Simulation summary

Ra2GeO4 in I4/mmm by HSE06 → theoretical direct gap Eg,dir 4.146 eV
Cd6S5Te in C2, (100) slab, 6.3 Å thick by r2SCAN → theoretical direct gap Eg,dir 1.899 eV
sodium hydrosulfide in R3m, (11-20) slab, 6.6 Å thick by r2SCAN → theoretical direct gap Eg,dir 3.741 eV
Hf3Zr2S5Se5 in Cm, sheet, 1 layer by HSE06+D3(BJ) → theoretical direct gap Eg,dir 1.478 eV
Zn2TlRbSb2 in P-3m1 by LDA → theoretical direct gap Eg,dir 0.425 eV
Be2CdSe3 in Fdd2 by r2SCAN → theoretical direct gap Eg,dir 2.905 eV
SrHOBr in C2/m, (010) surface, 4.2 Å film by HISS → theoretical direct gap Eg,dir 6.201 eV
ZnCd5O6 in C2/m, (010) slab, 14.7 Å thick by HISS → theoretical direct gap Eg,dir 1.505 eV
NaICl2 in P6_3/mmc, (10-10) slab, 15.2 Å thick by PBEsol → theoretical direct gap Eg,dir 1.305 eV
In3Ga2As3Sb2 in Imm2, (100) surface, 6.5 Å film by r2SCAN → theoretical direct gap Eg,dir 0.499 eV
ThCs2I6, (111) thin film, roughly 14 angstroms thick, using the ordered phase's crystallographic axes, outermost iodine atoms replaced by bromine by HSE12 → theoretical direct gap Eg,dir 4.663 eV
tetragonal barium peroxide, (100) slab, 3.8 Å thick by HSE06 → theoretical direct gap Eg,dir 3.951 eV
Al2In3P5 in C2, (100) slab, 9.0 Å thick by HSE06 → theoretical direct gap Eg,dir 0.875 eV; vs measured: Al2In3P5 (alloy, P63mc): band gap 2.23 eV (nanostructure, 300 K, photoluminescence)
AuBa2N in R-3m, (11-20) slab, 14.0 Å thick by HSE06 → theoretical direct gap Eg,dir 1.091 eV
Al2CaSe4 in I422, (100) slab, 14.9 Å thick by HSE06 → theoretical direct gap Eg,dir 3.693 eV
BiSbSe2Te in R3m by HSE06@PBE → theoretical direct gap Eg,dir 0.965 eV; vs measured: BiSbSe2Te (alloy, R-3m): band gap 0.16 eV (300 K, onset of infrared transmittance)